Calculated properties

Within DFT (PBEsol), CaSi₂Al₂ (P4/nmm, #129) is found to have a volume of 20 Å³/atom. In the lab, CaSi2Al2 (P-3m1) shows a volume of 21.11 Å³/atom (diffraction).

B2ClBr5 (Pm) (at 4 GPa) was studied in PET-MAD-S 1.6+D3(BJ) (machine-learned potential), where its volume equals 23 Å³/atom.

TiAgF₆ (P1̄, #2) (+0.5% biaxial strain in the (001) plane) was studied in HISS, where its volume equals 16 Å³/atom. Measurements on unstrained TiAgF6 (P-1) find a volume of 14.10 Å³/atom (diffraction).

C15 NbCo2 (Fd-3m) (+3% uniaxial strain along [111]) was studied in DFT (PBEsol), where its volume equals 12 Å³/atom. In experiments on unstrained NbCo2 (Fd-3m), the volume is 12.95 Å³/atom (diffraction).